Computed values

Compound & Symmetry & Theory & Average volume per atom [Å³/atom] & measured \\
\hline
CeHBr & R$\bar{3}$m & r2SCAN+rVV10 & 23.4 & - \\
SnGe$_{2}$O$_{4}$ & P4$_{2}$/mbc & r2SCAN meta-GGA & 15.1 & - \\
ReHfSi & P$\bar{6}$2m & r2SCAN meta-GGA & 15.7 & - \\
AlPt$_{6}$Mn & P4/mmm & r2SCAN meta-GGA & 14.8 & - \\
Pt$_{8}$Ge & I4/mmm & r2SCAN meta-GGA & 15.2 & - \\
Ru$_{2}$CrNb$_{3}$ & Cmmm & r2SCAN meta-GGA & 15.4 & - \\
Sr13Ca3 & Amm2 & r2SCAN meta-GGA & 54.2 & - \\
CrZnLiF$_{6}$ & P$\bar{3}$1c & r2SCAN+U & 10.5 & - \\
Rb2Ti3O7 & P21/m & r2SCAN meta-GGA & 14.0 & - \\
RuYPO & P4/nmm & r2SCAN meta-GGA & 15.6 & - \\
SnIn$_{3}$Au$_{8}$ & Cm & r2SCAN meta-GGA & 21.6 & - \\
TiCdAg$_{2}$S$_{4}$ & I$\bar{4}$2m & r2SCAN meta-GGA & 23.3 & - \\
In$_{7}$AuCa$_{2}$ & P$\bar{4}$m2 & r2SCAN meta-GGA & 26.7 & - \\
Tl$_{3}$Se$_{2}$F & C2/c & r2SCAN+rVV10 & 25.5 & - \\
LiBr·H$_{2}$O & Pmma & r2SCAN+rVV10 & 12.5 & LiH2BrO (Cmcm): volume 12.80 Å³/atom (diffraction) \\
Pa$_{3}$LiK$_{3}$Se$_{8}$ & R$\bar{3}$m & r2SCAN+rVV10 & 30.9 & - \\